HSE06 hybrid DFT run on ZnSnCdO₃ (P2₁/m), (0 1 0) slab, 6.6-Å-thick slab (remark: doubtful) finished: calculated Eg^dir = 1.956 eV
HSE06 hybrid DFT run on In6GaSb7 (P1), neutral Li interstitial, 28-atom cell, from the pure elements (remark: doubtful: it includes the strain energy of another functional's geometry) finished: defect formation energy = 0.05 eV
DFT (PBEsol) run on ordered Sc₂In₀.₅Ga₀.₅N (P6̄m2), Se substitutional on N (Se_N), site fraction 1/8 finished: average DOS within approximately ±0.4 eV of the Fermi level = 0.505 states/eV per atom
DFT (PBEsol) run on CuPt₄CoW₂ (P4/mmm), neutral antisite Pt on the W sublattice (Pt_W) (next to 4 Cu and 8 Pt), periodic cell with 32 atoms finished: average DOS within approximately ±0.4 eV of the Fermi level = 1.052 states/eV per atom, total spin magnetic moment of the cell = 0.000 μB, maximum site-projected spin moment = 1.199 μB
r2SCAN meta-GGA run on Co₅Fe₂Si (Pbam), neutral antisite Si on the Fe sublattice (Si_Fe), supercell size: 32 atoms, reference: pure elements finished: defect formation energy = -0.63 eV
DFT-LDA run on CuCaAs (P6̄2m), (101̄0) slab, 11.7-Å-thick slab finished: workfunction = 2.52 eV
GAM run on MgCdZnSe3 (P3m1), neutral Cd-on-Zn antisite (site 2 of 2), 48-atom cell finished: calculated largest gap near EF = 1.264 eV, calculated gap between the highest occupied and lowest unoccupied levels = 1.264 eV
HISS run on MnPt2Zn8 (Immm), (010) surface, 10.5 Å film (remark: not the ground state) finished: calculated bandgap = 0.00 eV
DFT (PBEsol) run on NiAgAl3 (P3m1), neutral Ag-on-Ni antisite, 45-atom cell, from the pure elements finished: defect formation energy = 1.69 eV
HSE12s run on Zn₂Ni₃W (P4/mmm), (1 1 0) slab, 5.6-Å-thick slab finished: calculated bandgap = 0.00 eV
r2SCAN meta-GGA run on IrSbAs (P2₁/c), (0 0 1) slab, 5.9-Å-thick slab finished: workfunction = 4.67 eV
HSE06 hybrid DFT run on cubic antiperovskite Ca₃GeO (Pm3̄m), Nb substitutional on Ca (Nb_Ca), site fraction 1/21 finished: calculated largest gap near EF = 0.421 eV, calculated gap between the highest occupied and lowest unoccupied levels = 0.421 eV, total spin magnetic moment of the cell = 3 μB, maximum site-projected spin moment = 1.698 μB [measured: Ca3GeO (Imma): optical gap 0.8 eV (from a Tauc plot for a direct gap, at room temperature, by diffuse reflectance, on a pressed powder)]
DFT (PBEsol) run on Hf3Pt2PdZnIn2, (010) film, about 13 Å thick ({10-10} on the underlying hexagonal axes), with Al for the outermost In finished: average DOS within approximately ±0.2 eV of the Fermi level = 0.658 states/eV per atom
DFT (PBEsol) run on shcherbinaite (V₂O₅), Na substitutional on vanadium (Na_V), site fraction 1/8 finished: average distance from the dopant site to its 5 nearest neighbors = 2.399 Å, relative change in volume per atom = 26.35 %
DFT (PBEsol) run on Pd₂Co (Immm), (0 1 0) slab, 9.2-Å-thick slab finished: net spin moment = 0.90 μB/atom
r2SCAN meta-GGA run on La2RhNi8Al (Cmmm), neutral La vacancy, 36-atom cell finished: average DOS within approximately ±0.4 eV of the Fermi level = 1.097 states/eV per atom
DFT-LDA run on NpN (Fm3̄m), (0 0 1) slab, 14.4-Å-thick slab finished: surface energy per unit area = 1.86 J m-2
OFR2 run on Sn₅BaTe₆ (C2/m) (remark: doubtful) finished: effective mass of electrons = 0.14 m₀
DFT (PBEsol) run on PdPtAg2O4 (P2/m) finished: incompressibility = 140 GPa
HSE06+D3(BJ) run on Pt2SSe3 (P21/m), sheet, 2 layers (remark: doubtful: this k-mesh is coarse for a metal) finished: ionization energy = 5.63 eV
HSE06 hybrid DFT run on Y2Si2O7 (P21/m), W substituting for Y, 1 in 8 finished: ΔE_sub = 8.05 eV
optB88-vdW run on Al₁₆Rh₇Ti₆ (Fm3̄m), neutral antisite Al on the Rh sublattice (Al_Rh) (site 1 of 2), periodic cell with 29 atoms finished: average DOS within approximately ±0.4 eV of the Fermi level = 0.395 states/eV per atom
BEEF-vdW run on D03 AlCu₃, Au substitutional on Cu (Au_Cu) (next to 8 Cu), site fraction 1/24 finished: average DOS within approximately ±0.4 eV of the Fermi level = 0.270 states/eV per atom
r2SCAN meta-GGA run on TiZr₂C₂ (C2/m), (0 1 0) slab, 7.0-Å-thick slab finished: average DOS within approximately ±0.2 eV of the Fermi level = 0.512 states/eV per atom
r2SCAN meta-GGA run on InLa₂CaO (P4/mmm), neutral antisite In on the La sublattice (In_La), supercell size: 30 atoms, reference: pure elements finished: defect formation energy = 1.54 eV
SCAN+rVV10 run on Ru₄TaHf₃ (P4/mmm), neutral Ru vacancy defect (Vac_Ru) (14-fold site), periodic cell with 32 atoms (remark: doubtful) finished: average DOS within approximately ±0.4 eV of the Fermi level = 0.434 states/eV per atom
BEEF-vdW run on face-centered cubic Rh, substitutional Mn impurity (Mn_Rh), site fraction 1/27 (remark: doubtful: it includes the strain energy of another functional's geometry) finished: ΔE_sub = -0.68 eV
r²SCAN+rVV10+SOC run on Ru5PdGa6 (Immm), (001) surface, 19.1 Å film finished: average DOS within approximately ±0.2 eV of the Fermi level = 0.671 states/eV per atom
r2SCAN meta-GGA run on ScMgSe₂ (P3̄m1), neutral Sc self-interstitial (Scᵢ), periodic cell with 36 atoms finished: max. displacement of host atoms = 0.741 Å
optPBE-vdW run on VTaB₄ (P6/mmm), (112̄0) slab, 4.6-Å-thick slab finished: workfunction = 5.45 eV
r2SCAN meta-GGA run on HgZrS₂ (C2/c) finished: cell volume per atom = 27.0 A^3/atom
HISS run on wurtsalt ZnZrN2 (P3m1), (11-20) surface, 4.9 Å film (remark: doubtful: it includes the strain energy of another functional's geometry) finished: surface energy per unit area = 1.79 J m-2